NiRh (#141), neutral interstitial H (H_i), 36-atom simulation cell, Rh-rich chemical potentials by r²SCAN → formation energy E_f 0.23 eV
SrGeF6 (#148), neutral Sr monovacancy (V_Sr), 32 atoms per supercell by DD-PBE0 → calculated largest eigenvalue gap in the neighborhood of the Fermi level 9.035 eV, calculated ε(lowest unoccupied) − ε(highest occupied) 1.080 eV, total spin moment per cell 2 μ_B, maximum spin magnetic moment on a single atom 0.277 μ_B
1T-PdTe2, Se substituting for Te (Se_Te), 1 in every 36 substituted by LDA → density of states within about 0.4 eV of the Fermi energy 0.498 states/eV per atom
RhLaP (#109), Y substituting for La (Y_La), 1 in every 10 substituted by r2SCAN+SOC (remark: doubtful: it includes the strain energy of another functional's geometry) → substitution energy 0.09 eV
La4N2Se3 (#15), Cl substituting for Se (Cl_Se) (14-fold site), 1 in every 12 substituted by r2SCAN+D4 (remark: doubtful: it includes the strain energy of another functional's geometry) → substitution energy -0.08 eV
Zn2Cd3SeTe4 (#44), (100) facet, 8.8 Å thick by r²SCAN → calculated electronic band gap 1.85 eV
Hf2SSe3, neutral Se vacancy (site 2 of 3) in a sheet, 36-atom cell, from the pure elements by r²SCAN (remark: doubtful) → formation energy E_f 3.69 eV
TlCaBr3, In substituting for Ca (In_Ca) in a sheet, 1 in every 6 substituted by r²SCAN → total spin moment per cell 1 μ_B, maximum spin magnetic moment on a single atom 0.386 μ_B
Ba2Mg6Sn3 (P31m), Ca substituting for Mg (7-fold site), 1 in 18 by HSE06 → density of states within about 0.4 eV of the Fermi energy 0.304 states/eV per atom
RhAs2 (P21/c), (001) surface, 8.4 Å film by MACE-MPA-0 (machine-learned potential) (remark: doubtful) → E_surf 0.93 J/m2
CaO, Ir substituting for Ca (Ir_Ca), 1 in every 16 substituted by SCAN → calculated largest eigenvalue gap in the neighborhood of the Fermi level 1.431 eV, calculated ε(lowest unoccupied) − ε(highest occupied) 1.431 eV [measured: undoped CaO (Fm-3m): optical gap 6.9 eV (at an unstated temperature)]
NbTa5N3 (#146), neutral Nb monovacancy (V_Nb), 36 atoms per supercell by r²SCAN → avg. 1NN radial relaxation around the defect (+ outward, − inward) 0.029 angstrom, maximum change in position of a host atom 0.066 angstrom
ZnBaSeS (#10) by HSE06 → calculated electronic band gap 3.09 eV
W8LaC9 (#160), short dopant–dopant distance by HISS → density of states within about 0.4 eV of the Fermi energy 0.212 states/eV per atom
L12 Mn3Ge, Sn substituting for Mn (Sn_Mn), 1 in every 24 substituted by GGA-PBEsol (remark: doubtful) → total spin moment per cell 42.94 μ_B
MoVNb2 (#216), (110) facet, 4.5 Å thick by WC → density of states within about 0.2 eV of the Fermi energy 1.459 states/eV per atom
Hf4S (P2/c) by PET-OMat-S (machine-learned potential) (remark: without LO-TO splitting) → highest-frequency Γ mode without LO–TO splitting 370 cm⁻¹
K2HgSnSe4 (I-42m), neutral Hg vacancy, 32-atom cell by GGA-PBEsol → total spin moment per cell 1.998 μ_B, maximum spin magnetic moment on a single atom 0.198 μ_B
Al2ZnW (#119), (100) facet, 5.5 Å thick by HSEsol → calculated electronic band gap 0.00 eV
SrPd2Ga (P63/mmc), (10-10) surface, 7.5 Å film by r²SCAN → average nearest-neighbor distance ⟨d_NN⟩ 2.678 angstrom, vertical distance between the film's topmost and bottommost nuclei 6.224 angstrom, smallest interatomic separation 2.532 angstrom
CrRb2H5 (#123), Cd substituting for Cr (Cd_Cr), 1 in every 4 substituted by rev-vdW-DF2 (remark: not the ground state; doubtful: it includes the strain energy of another functional's geometry) → substitution energy 1.10 eV
Fe2MnGe, (110)-oriented film, ~8 Å thick, outermost Fe replaced by Co by GGA-PBEsol → E_vac − E_F 4.78 eV
Zr3Hf3CN5 (#25), neutral interstitial O (O_i), 24 atoms per supercell by r²SCAN → density of states within about 0.4 eV of the Fermi energy 0.234 states/eV per atom
Zr6FeSi2 (P31m), neutral Zr vacancy (14-fold site), 27-atom cell by LDA → density of states within about 0.4 eV of the Fermi energy 1.010 states/eV per atom
ordered Hf0.5Ti0.5C (#160), N substituting for C (N_C) (site 8 of 8), 12.5% N substitution by TPSS → density of states within about 0.4 eV of the Fermi energy 0.178 states/eV per atom
OsCs2O2F4 (#12), neutral O monovacancy (V_O), 36-atom supercell, elemental reference states by SevenNet-l3i5 (machine-learned potential) → formation energy E_f 2.71 eV
SiSbSe3, neutral Se monovacancy (V_Se) in a sheet, 30 atoms per supercell by GGA-PBEsol → conduction band minimum below the vacuum level 4.50 eV
ZnO (F-43m), Pb substituting for Zn, 3.7% Pb by HSE06 → calculated largest eigenvalue gap in the neighborhood of the Fermi level 1.581 eV, calculated ε(lowest unoccupied) − ε(highest occupied) 1.581 eV [measured: undoped ZnO (zinc blende, F-43m): band gap 3.27 eV]
CuNiZr2 (#11), (001) facet, 11.9 Å thick by r²SCAN → E_surf 2.09 J/m2
Zr3Lu4O12 (#1), Sc substituting for Lu (Sc_Lu) (site 4 of 4), 25% Sc substitution by HSE06 → cell length a 6.302 angstrom, b 6.228 angstrom, unit-cell edge length c 6.285 angstrom, mean dopant–neighbour distance over the 7 closest atoms 2.237 angstrom, ΔV_atom/V_atom -1.942 %
ZnAg3Y4 (#123), Ga substituting for Zn (Ga_Zn), 1 in every 4 substituted by HSE12s → density of states within about 0.4 eV of the Fermi energy 0.621 states/eV per atom
ordered Ta1.5Nb0.5O5 (#1), neutral O monovacancy (V_O) (site 8 of 10), 28-atom supercell, elemental reference states by GGA-PBEsol → formation energy E_f 6.23 eV